Calculated properties

When Li2AuGa (#216) is calculated with PBEsol, the DOS within ~0.2 eV of EF is 0.295 states/eV per atom and the average Fermi velocity is 10.42 10⁵ m/s.
We ran PBEsol on HfWO5 (#8) and found that its formation enthalpy is -2.70 eV atom⁻¹.
We ran SevenNet-l3i5 (machine-learned potential) on Zn7S2Se5 (#160) and found that its volume is 22.7 Å³/atom.
We ran r²SCAN on Al3V3N8 (#174) (remark: doubtful) and found that its DOS within ~0.4 eV of EF is 0.152 states/eV per atom.
When Cu2ZnHfSe4 (I-4) (-2% uniaxial strain along [001]) is calculated with MACE-MPA-0 (machine-learned potential), the strain energy per atom is 0.928 meV atom⁻¹ and the σ (uniaxial, tension positive) is -0.609 GPa.
When an ultrathin sheet of ordered MoS0.5Se1.5 (uniaxial strain εxx = +4%, x ∥ shortest lattice vector) is calculated with RPBE, the calculated smallest direct gap is 1.272 eV.
When wurtzite BN is calculated with LAK, the volume is 6.0 Å³/atom. In the lab, BN (F-43m) shows a volume of 5.91 Å³/atom (diffraction).
When Sc2InN3 (P-3m1) is calculated with PW91, the second-order elastic constant C33 is 361.7 GPa, the second-order elastic constant C44 is 89.99 GPa, the Poisson's ratio from the Hill-averaged bulk and shear moduli is 0.244, the longitudinal wave velocity of the polycrystalline aggregate is 7.701 km/s, the transverse sound velocity vt of the polycrystalline aggregate is 4.481 km/s and the Debye temperature derived from elastic moduli is 644.8 K.
When AsI3 (#148) (+2% axial strain along [1-100] at fixed cross-section) is calculated with rev-vdW-DF2, the CBM effective mass is 0.50 mₑ.
When Au (#225) (ε_[001] = +0.8%, uniaxial) is calculated with PBE, the volume is 18.2 Å³/atom. As measured, unstrained Au (Fm-3m) has a volume of 16.88 Å³/atom (293 K, diffraction).
When TiTaGe2Si2 (#5) is calculated with rSCAN (remark: doubtful: it includes the strain energy of another functional's geometry), the formation enthalpy is -0.37 eV atom⁻¹.
We ran PBEsol on ZrWO5 (#107) (under 1.5 GPa) and found that its ΔV/V0 is -1.157 %.